First-principles data

| formula | space group | system | theory | remark | result | measured |
|---|---|---|---|---|---|---|
| trigonal CoAg<sub>2</sub>Al<sub>5</sub> | P-3m1, no. 164 | Ga incorporated on the Al sublattice (next to 3 Ag and 9 Al), 1-in-20 replacement | PBE | - | lattice parameter a 2.881 Å; length of lattice vector c 17.49 Å; average distance from the dopant site to its 12 nearest neighbors 2.882 Å; per-atom volume change ΔV/V<sub>0</sub> 0.235 % | - |
| ReMoSbS2 | Pm | - | PBE | - | average bond length from Mo to its 3 closest atoms 2.373 Å; average bond length from Re to its 3 closest atoms 2.349 Å | - |
| orthorhombic ordered TiSe<sub>0.5</sub>S<sub>0.5</sub> | Imm2, no. 44 | (1 0 0) surface plane, t<sub>film</sub> = 4.9 Å | PBEsol | - | surface formation energy 1.5 J/m² | - |
| monoclinic Ta<sub>4</sub>CN | P2<sub>1</sub>/m, no. 11 | - | PBEsol | - | cell volume per atom 13 Å³/atom | - |
| In2SiGeO7 | Cm | - | PBE | - | cell volume per atom 13 Å³/atom | - |
| carbon (C) | - | substitutional Si atom in a sheet, x_Si = 3.12% | HSE06 | doubtful | ionization potential (IP) 4.6 eV | - |
| trigonal Ga<sub>5</sub>AlN<sub>6</sub> | P31m, no. 157 | (10-10) surface plane, t<sub>film</sub> = 9.6 Å | PBE0@PBE | - | ionization potential (IP) 7.2 eV | - |
| orthorhombic TaW<sub>2</sub>Si<sub>6</sub> | Fmmm, no. 69 | (0 0 1) surface plane, t<sub>film</sub> = 20.7 Å | PBE | - | surface formation energy 2.2 J/m² | - |
| cubic Ba<sub>2</sub>ZrSnO<sub>6</sub> | Fm-3m, no. 225 | Al incorporated on the Sn sublattice, 1-in-4 replacement | r2SCAN+D3(BJ)-ATM | - | M<sub>tot</sub> per cell 1 Bohr magnetons; max. atomic spin moment m<sub>s</sub> 0.114 Bohr magnetons | - |
| tetragonal thallium indium selenide | I4/mcm, no. 140 | (1 0 1) surface plane, t<sub>film</sub> = 10.4 Å | MACE-MPA-0 (machine-learned potential) | - | surface formation energy 0.3 J/m² | - |
| zincblende zinc monoxide | - | - | PBEsol | - | cell volume per atom 12 Å³/atom | ZnO (P63mc): volume 11.90 Å³/atom (293 K, diffraction) |
| orthorhombic copper thiogallate (CuGaS<sub>2</sub>) | Pmn2<sub>1</sub>, no. 31 | (1 0 0) surface plane, t<sub>film</sub> = 5.7 Å | PW91 | doubtful: it includes the strain energy of another functional's geometry | surface formation energy 0.4 J/m² | - |
| tetragonal Be<sub>3</sub>Ni | I4/mmm, no. 139 | - | PBEsol | - | electronic DOS in a window of about ±0.2 eV centered on the Fermi energy 0.248 states/eV per atom; ⟨v<sub>F</sub>⟩ 6.778 10⁵ m/s | - |
| trigonal AuAg<sub>2</sub> | P-3m1, no. 164 | In incorporated on the Ag sublattice, x_In = 25% | r2SCAN | - | electronic DOS in a window of about ±0.4 eV centered on the Fermi energy 0.272 states/eV per atom | - |
| D019 ZrNi<sub>3</sub> | - | neutral missing Ni atom, supercell size: 24 atoms | PBEsol | - | electronic DOS in a window of about ±0.4 eV centered on the Fermi energy 0.396 states/eV per atom | - |
| Ge3Si | R3m | - | PBEsol | - | lattice parameter a 3.975 Å; length of lattice vector c 19.46 Å | - |
| orthorhombic Al<sub>2</sub>ZrO<sub>5</sub> | Cmcm, no. 63 | - | r2SCAN | - | density 4.193 g cm⁻³; mean nearest-neighbor separation 1.883 Å; lattice parameter a 3.632 Å; unit-cell parameter b 9.535 Å; length of lattice vector c 10.30 Å; average bond length from Zr to its 6 closest atoms 2.098 Å | - |
| rhombohedral ordered PbS<sub>0.5</sub>Te<sub>0.5</sub> | R-3m, no. 166 | - | HSE06 | - | computed band-gap energy 0.9 eV | - |
| orthorhombic ordered Zr<sub>0.5</sub>Ti<sub>0.5</sub>Si | Pmc2<sub>1</sub>, no. 26 | (0 1 0) surface plane, t<sub>film</sub> = 10.4 Å | PBE | - | surface formation energy 2.3 J/m² | - |
| trigonal ordered Ga<sub>0.5</sub>Al<sub>0.5</sub>As<sub>0.5</sub>Sb<sub>0.5</sub> | P3m1, no. 156 | - | PBEsol | without LO-TO splitting | ω<sub>max</sub>(Γ) 323 cm-1 | - |
| Mg3ZnO4 | P4/mmm | (110) surface, 6.3 Å film | PBEsol | - | mean nearest-neighbor separation 2.097 Å; slab thickness between the outermost nuclei 4.367 Å; minimum atomic pair distance r<sub>min</sub> 2.077 Å | - |
| WMoTe4 | Pmma | sheet, 3 layers | vdW-DF | doubtful | directional harmonic mean hole mass ⟨1/m<sub>h</sub>*⟩⁻¹ 0.567 m_0 | - |
| cubic Li<sub>2</sub>AgIn | F-43m, no. 216 | Ni incorporated on the Ag sublattice, 1-in-8 replacement | r2SCAN | - | electronic DOS in a window of about ±0.4 eV centered on the Fermi energy 0.329 states/eV per atom | - |
| cubic perovskite BaMoO<sub>3</sub> | Pm-3m, no. 221 | - | PBEsol | - | electronic DOS in a window of about ±0.4 eV centered on the Fermi energy 0.366 states/eV per atom | - |
| monoclinic ordered Sn<sub>0.25</sub>Ge<sub>0.25</sub>Si<sub>0.5</sub>O<sub>2</sub> | C2, no. 5 | neutral missing O atom (site 3 of 4), supercell size: 24 atoms | PBEsol | - | computed maximum gap around the Fermi energy 3.670 eV; computed E<sub>LUMO</sub> − E<sub>HOMO</sub> 3.670 eV | - |
| wurtzite ZnS | P63mc | (11-20) surface, 3.8 Å film | PBE+D4 | - | computed band-gap energy 3.2 eV | bulk ZnS (2H, P63mc): band gap 3.91 eV (2 K, gap at Gamma) |
| BaPbZr2O6 | Amm2 | neutral O vacancy (site 4 of 4), 30-atom cell, from the pure elements | MACE-MPA-0 (machine-learned potential) | - | ΔE<sub>f</sub> 5.1 eV | - |
| cubic ordered Hf<sub>0.75</sub>Ti<sub>0.25</sub>N | Pm-3m, no. 221 | Nb incorporated on the Ti sublattice, 1-in-4 replacement | LDA | - | electronic DOS in a window of about ±0.4 eV centered on the Fermi energy 0.353 states/eV per atom | - |
| Ga3AlAs4 | Pm | Zn substituting for Ga (site 2 of 3), 16.7% Zn | PBE | - | lattice parameter a 6.693 Å; unit-cell parameter b 4.038 Å; length of lattice vector c 7.026 Å; average distance from the dopant site to its 4 nearest neighbors 2.464 Å; per-atom volume change ΔV/V<sub>0</sub> -0.579 % | - |
| monoclinic NiPt<sub>3</sub>Si<sub>4</sub> | Pm, no. 6 | - | PET-OMat-S (machine-learned potential) | - | cell volume per atom 15 Å³/atom | - |
| trigonal ordered Si<sub>0.0625</sub>Ge<sub>0.9375</sub> | P3m1, no. 156 | Bi incorporated on the Ge sublattice (site 2 of 15), x_Bi = 6.67% | PBEsol | - | lattice parameter a 4.039 Å; length of lattice vector c 27.14 Å; average distance from the dopant site to its 4 nearest neighbors 2.754 Å; per-atom volume change ΔV/V<sub>0</sub> 5.364 % | - |
| Ge5STe4 | Cm | (010) surface, 8.1 Å film | LDA | - | surface formation energy 0.4 J/m² | - |